First-principles data

Formula & Symmetry & experiment & Theory & Remark & Result \\
\hline
RaBaO$_2$ & P4/mmm & - & HSE06 hybrid DFT & - & calculated direct gap E$_g$^dir 3.06 eV \\
PbSnP$_2$S$_6$ & P2$_1$ & - & HSE06+D3 & - & calculated direct gap E$_g$^dir 2.51 eV; density 4.40 g/cm³; energy relative to competing phases 1 meV per atom \\
BaCaSi & Pnma & - & HSE06 hybrid DFT & - & calculated direct gap E$_g$^dir 0.66 eV \\
PbZnF$_6$ & R-3 & - & HSE06 hybrid DFT & - & calculated direct gap E$_g$^dir 3.92 eV \\
Nd$_2$ZnTiO$_6$ & P2$_1$/c & - & HSE06 hybrid DFT & 4f levels left out & calculated direct gap E$_g$^dir 4.71 eV \\
PbZrO$_3$ & Pbam & - & HSE06 hybrid DFT & - & calculated direct gap E$_g$^dir 3.85 eV \\
orthorhombic Ca$_3$AsN & - & - & HSE06 hybrid DFT & - & calculated direct gap E$_g$^dir 1.68 eV \\
HgAs$_2$O$_3$ & P6/mmm & - & HSE06 hybrid DFT & - & calculated direct gap E$_g$^dir 1.64 eV \\
BeWN$_2$ & P6$_3$mc & - & HSE06 hybrid DFT & - & calculated direct gap E$_g$^dir 2.02 eV \\
Ag$_2$S & P2$_1$2$_1$2$_1$ & Ag2S (low-temperature monoclinic, P21/c): band gap 1.0 eV (298 K) & HSE06 hybrid DFT & - & calculated direct gap E$_g$^dir 0.11 eV \\
ScOF & Fddd & - & r2SCAN meta-GGA & - & calculated direct gap E$_g$^dir 5.28 eV \\
K$_2$PtI$_6$ & P2$_1$/c & K2PtI6 (P4/mnc): optical gap 1.36 eV (powder) & HSE06 hybrid DFT & - & calculated direct gap E$_g$^dir 1.62 eV \\
KLiBeS$_2$ & I-4m2 & - & HSE06 hybrid DFT & - & calculated direct gap E$_g$^dir 4.23 eV \\
Ge$_5$O$_6$F$_8$ & C2/m & - & HSE06 hybrid DFT & - & calculated direct gap E$_g$^dir 4.71 eV \\
alpha-ZrNCl & Pmmn & ZrNCl (R-3m): smallest direct gap 3.4 eV (at an unstated temperature, by optical absorption) & HSE06 hybrid DFT & - & calculated direct gap E$_g$^dir 2.92 eV \\
CdPbSb$_2$As$_4$P$_8$ & Pnma & - & HSE06 hybrid DFT & - & calculated direct gap E$_g$^dir 1.36 eV \\
Hg$_2$ScTaO$_6$ & R-3 & - & HSE06 hybrid DFT & - & calculated direct gap E$_g$^dir 2.90 eV \\
BaIn$_2$SiSe$_6$ & I422 & - & HSE06 hybrid DFT & - & calculated direct gap E$_g$^dir 2.88 eV \\
CuTe$_2$I & P2$_1$/c & optical gap 1.2 eV (single crystal, 298 K, spectral reflectance) & HSE06 hybrid DFT & - & calculated direct gap E$_g$^dir 1.62 eV \\
Hg2Ta2O7 & Fd-3m & - & HSE06 hybrid DFT & - & calculated direct gap E$_g$^dir 2.74 eV \\
TaVO$_5$ & Pnma & - & HSE06 hybrid DFT & - & calculated direct gap E$_g$^dir 3.58 eV \\
CsCu2Cl3 & Cmcm & CsCu2Cl3 (Cmcm): optical gap 4.33 eV (film, 90 K, optical absorption) & HSE06 hybrid DFT & - & calculated direct gap E$_g$^dir 3.70 eV \\
YBiCl$_6$ & Fdd2 & - & HSE06 hybrid DFT & - & calculated direct gap E$_g$^dir 5.16 eV \\
KNaO & P4/nmm & - & HSE06 hybrid DFT & - & calculated direct gap E$_g$^dir 4.06 eV \\